Calculated properties

formula & symmetry & case & theory & result & lab value \\
\hline
TiBeGe & P63/mmc & (10-11) surface & r²SCAN & surface energy 1.83 J/m2 & - \\
TlGeTe2 & P21/c & temperature: 300 & r2SCAN+rVV10 & lattice thermal conductivity in its best direction at 300 K by the Boltzmann equation in r2SCAN 0.52 W/(m K); mean lattice thermal conductivity with one isotope of each element at 300 K by the Boltzmann equation in r2SCAN 0.40 W/(m K); share of the heat-carrying phonons' scattering that is by four-phonon collisions at 300 K by the Boltzmann equation in r2SCAN 12.9 %; free path beyond which half of the heat is carried at 300 K by the Boltzmann equation in r2SCAN 11.0 nm; lattice thermal conductivity along a at 300 K by the Boltzmann equation in r2SCAN 0.52 W/(m K); lattice thermal conductivity along b at 300 K by the Boltzmann equation in r2SCAN 0.33 W/(m K) & - \\
Cs4TeI2 & I4/mmm & - & r2SCAN+rVV10 & volume 52.3 Å³/atom & - \\
Be2GeSiN4 & I-4 & - & r2SCAN+rVV10 & bulk modulus 226 GPa & - \\
NiAs2O4 & P42/mbc & - & r2SCAN+U & net magnetic moment 0.00 μB/atom & - \\
ScHS & P213 & - & r²SCAN & bulk modulus 66 GPa & - \\
CaGeSi4 & P-3m1 & - & PBEsol & formation energy -0.20 eV/atom & - \\
luberoite (Pt5Se4) & - & (001)-oriented surface & r²SCAN & work function 5.33 eV & - \\
Be3SiP2Se2 & P-4m2 & - & HSE06 & complexity factor of the electrons in HSE06 2.2; electron mass in HSE06, in the lightest direction 0.25 mₑ; electron mass in HSE06, in the heaviest direction 6.47 mₑ; least vertical distance from the electrons' band to the next, near its edge, in HSE06 0.55 eV; assured complexity factor of the electrons in HSE06 2.2; assured density-of-states mass of the electrons in HSE06 0.61 mₑ & - \\
Rb2PdAs2 & Cmcm & - & HSE06 & calculated least direct gap 1.78 eV & - \\
Ir4Ge5Te3 & P1 & (001)-oriented surface & r2SCAN+rVV10 & surface energy 1.17 J/m2 & - \\
BiTa3O9 & Pc & (100)-oriented surface & r²SCAN & surface energy 0.90 J/m2 & - \\
Sc6Ti2O13 & Cm & - & r²SCAN & bulk modulus 160 GPa & - \\
AgP2 & P21/c & - & r2SCAN+rVV10 & shear modulus 19 GPa; Young's modulus 52 GPa & - \\
MgSi12C12 & P3m1 & temperature: 300 & r²SCAN & lattice thermal conductivity in its best direction at 300 K by the Boltzmann equation in r2SCAN 153.73 W/(m K); mean lattice thermal conductivity with one isotope of each element at 300 K by the Boltzmann equation in r2SCAN 141.37 W/(m K); share of the heat-carrying phonons' scattering that is by four-phonon collisions at 300 K by the Boltzmann equation in r2SCAN 4.1 %; free path beyond which half of the heat is carried at 300 K by the Boltzmann equation in r2SCAN 114.8 nm; lattice thermal conductivity along a at 300 K by the Boltzmann equation in r2SCAN 153.73 W/(m K); lattice thermal conductivity along b at 300 K by the Boltzmann equation in r2SCAN 153.73 W/(m K) & - \\
MgSi5C5 & P3m1 & - & r²SCAN & formation energy -0.23 eV/atom & - \\
CdSnAsP & I212121 & (121)-oriented surface & r2SCAN+rVV10 & surface energy 0.79 J/m2 & - \\
YCo3O6 & C2/c & - & HSE06 & lattice thermal conductivity along a at 300 K by the Boltzmann equation in HSE06 41.05 W/(m K); lattice thermal conductivity along b at 300 K by the Boltzmann equation in HSE06 39.29 W/(m K); lattice thermal conductivity along c at 300 K by the Boltzmann equation in HSE06 13.75 W/(m K); free path beyond which half of the heat is carried at 300 K by the Boltzmann equation in HSE06 38.7 nm; mean lattice thermal conductivity with one isotope of each element at 300 K by the Boltzmann equation in HSE06 31.11 W/(m K); share of the heat-carrying phonons' scattering that is by four-phonon collisions at 300 K by the Boltzmann equation in HSE06 3.3 % & - \\
GaGe2Si4As & R3m & - & HSE06 & calculated band gap 1.14 eV & - \\
Ta3Bi & Pm-3n & - & Meep, on r2SCAN & contrast of the mask's dense lines 94.1 %; mask's difference in best focus between two pitches 6.6 nm & - \\
delta-BiB3O6 & - & - & r²SCAN & calculated band gap 4.66 eV & BiB3O6 (C2): band gap 4.55 eV (single crystal) \\
LiBiSe2 & I41/amd & - & r2SCAN+rVV10 & shear modulus 32 GPa; Young's modulus 79 GPa & - \\
WB2S4 & P-3m1 & - & r2SCAN+rVV10 & shear modulus 43 GPa; Young's modulus 103 GPa & - \\
GdLuO3 & R-3 & - & r²SCAN & net magnetic moment 0.00 μB/atom & - \\